When Ga2HgSn (space group Cm) is calculated with GGA-PBEsol, the volume is 21.9 Å³/atom.
When CaC2 (space group I4/mmm) is calculated with DFT-LDA, the volume is 14.8 Å³/atom. Experiment gives CaC2 (P-1) a volume of 16.32 Å³/atom (diffraction).
We ran GGA-PBE on Zn3V2O8 (space group Cmce) (+1.6% biaxial strain in the (100) plane) and found that its volume is 11.8 Å³/atom.
We ran GW (G0W0 from PBEsol) on ScGa2AlN4 (space group P-42m) (ε_biax = +1% in the (001) plane) and found that its calculated smallest direct gap is 3.973 eV.
When LaCuPS (space group P4/nmm) is calculated with MACE-MPA-0 (machine-learned potential), the volume is 19.5 Å³/atom.
When Ga2BAs3 (space group Imm2) (ε_biax = -2% in the (010) plane) is calculated with GGA-PBEsol, the calculated smallest direct gap is 0.596 eV.
We ran GGA-PBEsol on Ru4Mo3 (space group R-3m) (with the lattice vectors of Ru4Co3) and found that its density of states within about 0.2 eV of the Fermi level is 1.007 states/eV per atom.
When TaWMoC3 (space group R3) is calculated with GGA-PBEsol, the density is 12.98 g/cm³, the mean distance to the nearest neighbour is 2.197 Å, the lattice constant a is 5.084 Å, the lattice constant c is 8.513 Å and the mean distance from the C site to its 6 nearest neighbours is 2.210 Å.
We ran DFT-LDA on silver subfluoride (Ag2F) (space group P-3m1) and found that its density of states within about 0.2 eV of the Fermi level is 0.122 states/eV per atom.
We ran MACE-MPA-0 (machine-learned potential) on SiO2 (space group P6422) and found that its volume is 14.0 Å³/atom. In the lab, it shows a volume of 13.23 Å³/atom (diffraction).
When pyrite-type GeO2 is calculated with GGA-PBEsol, the lattice constant a is 4.711 Å, the density is 6.648 g/cm³, the mean distance to the nearest neighbour is 1.925 Å, the shortest distance from Ge to its first shell of neighbours is 1.925 Å and the longest distance from Ge to its first shell of neighbours is 1.925 Å. Measurements on GeO2 (rutile, P42/mnm) find a density of 6.2777 g/cm³ (298 K, X-ray density).
We ran r2SCAN+rVV10 on AlB3N4 (space group Amm2) (remark: doubtful) and found that its hole mass (harmonic mean over directions) is 1.329 m_e.